post-perovskite calcium metastannate by PET-OMAD-S (machine-learned potential) → Hill-averaged shear modulus GH 71.92 GPa, modulus of elasticity (Hill average) 184.0 GPa, highest Γ-point phonon frequency of the simulation cell 655.7 1/cm, ν (Hill average) 0.279, aggregate compressional wave velocity VP 6.443 km/s, aggregate shear-wave velocity VS 3.567 km/s [observed: CaSnO3 (Pnma): shear modulus = 88 GPa (powder, ultrasonic interferometry); CaSnO3 (orthorhombic, Pnma): longitudinal speed of sound = 6.97 km/s (polycrystal), transverse speed of sound = 4.02 km/s (polycrystal)]
dibarium germanate in #40 by rigid-ion Morse (force field) → Hill-averaged shear modulus GH 17.88 GPa, modulus of elasticity (Hill average) 48.12 GPa, ν (Hill average) 0.345, aggregate compressional wave velocity VP 3.806 km/s, aggregate shear-wave velocity VS 1.849 km/s, Debye temperature (elastic) 233.3 K
CsLiPtF6 in #149 by SevenNet-0 (machine-learned potential) → Hill-averaged shear modulus GH 10.47 GPa, modulus of elasticity (Hill average) 27.59 GPa, elastic constant C11 40.08 GPa, elastic constant C12 20.50 GPa, elastic constant C13 17.05 GPa, elastic constant C33 38.32 GPa
MgCd4Hg3Se8 in #156 by DFT-PBEsol → Hill-averaged shear modulus GH 14.16 GPa, modulus of elasticity (Hill average) 38.86 GPa, elastic constant C11 71.21 GPa, elastic constant C12 44.52 GPa, elastic constant C13 36.45 GPa, elastic constant C33 79.40 GPa
CsKLi2ZrTe4 in P2 by PET-OMAD-S (machine-learned potential) → Hill-averaged shear modulus GH 6.66 GPa, modulus of elasticity (Hill average) 17.07 GPa, ν (Hill average) 0.282, aggregate compressional wave velocity VP 2.307 km/s, aggregate shear-wave velocity VS 1.270 km/s, Debye temperature (elastic) 128.6 K
barium aluminum niobate in #225 by SevenNet-l3i5 (machine-learned potential) → Hill-averaged shear modulus GH 86.72 GPa, modulus of elasticity (Hill average) 220.4 GPa, ν (Hill average) 0.271, aggregate compressional wave velocity VP 6.672 km/s, aggregate shear-wave velocity VS 3.742 km/s, Debye temperature (elastic) 525.2 K
cubic BaF2 in Fm-3m, started as C2/m by DFT-PBEsol → Hill-averaged shear modulus GH 25.96 GPa, modulus of elasticity (Hill average) 68.41 GPa, elastic constant C11 96.57 GPa, elastic constant C12 45.42 GPa, elastic constant C44 26.23 GPa [observed: shear modulus = 25.2 GPa, Young's modulus = 65.8 GPa, C11 = 89.1 GPa (300 K), C12 = 41.2 GPa (single crystal, 300 K), C44 = 25.4 GPa (300 K)]
Ba2Cu2O3 in C2/m by DFT-PBEsol → Hill-averaged shear modulus GH 17.93 GPa, modulus of elasticity (Hill average) 48.19 GPa, ν (Hill average) 0.344, aggregate compressional wave velocity VP 3.806 km/s, aggregate shear-wave velocity VS 1.855 km/s, Debye temperature (elastic) 226.8 K